DFT results

* UMnO4 (Imma): DFT-PBEsol unit-cell parameter a 6.591 angstrom, b 6.883 angstrom, length of lattice vector c 6.483 angstrom [experimental value: a = 6.645, b = 6.983, c = 6.749 Å (on the paper's own axes)]